DFT results

formula & space group & system & functional & remark & result & measured \\
\hline
wurtzite-stannite Cu2CdGeS4 & - & - & r²SCAN & - & mean atomic volume 19.8 Å³/atom & volume 19.85 Å³/atom (diffraction) \\
EuAuBi & No. 194 & - & GGA-PBEsol & - & net spin moment 2.32 Bohr magnetons per atom & - \\
La2YBiO4Te2 & No. 38 & ε_[010] = -1%, uniaxial & GGA-PBEsol & doubtful: the result may have an error that comes from the set-up or the analysis & effective mass of electrons 1.19 m₀ & - \\
ScCu4Sb2 & No. 136 & - & r²SCAN & - & mean atomic volume 16.9 Å³/atom & - \\
Cd2SnPbP3Bi & No. 1 & - & MACE-MPA-0 (machine-learned potential) & - & mean atomic volume 29.8 Å³/atom & - \\
rutile WO2 & No. 136 & - & HSE & - & computed electronic band gap 0.00 eV & - \\
LaPtAlGe & No. 63 & ε_[010] = +1%, uniaxial & r²SCAN & - & cell parameter a 4.340 Å; length of lattice vector b 18.16 Å; cell parameter along the c axis 4.284 Å; volumetric mass density 8.530 g/cm^3; average nearest-neighbour interatomic distance 2.686 Å; shortest Ge–neighbor distance in the first coordination shell 2.479 Å & - \\
CsNa2P & No. 225 & - & HSE & doubtful & effective mass of electrons 0.33 m₀ & - \\
BaWP3 & C2/m & - & r²SCAN & - & ΔE_f -0.47 eV atom⁻¹ & - \\
PdNb2Se6 & No. 12 & under biaxial strain of -1.5% in the (100) plane & rVV10 & - & density of states N(E) averaged over approximately E_F ± 0.2 eV 0.209 states/eV per atom; ΔE vs. the undeformed cell 3.166 meV per atom; average in-plane stress (σ_xx + σ_yy)/2 (tensile > 0) -1.457 GPa & - \\
KNiO6I & P312 & - & r²SCAN & - & mean atomic volume 14.3 Å³/atom & - \\
tetragonal zircon BiVO4 & I41/amd & +0.75% uniaxial strain along [001] & LAK & - & computed electronic band gap 3.18 eV & - \\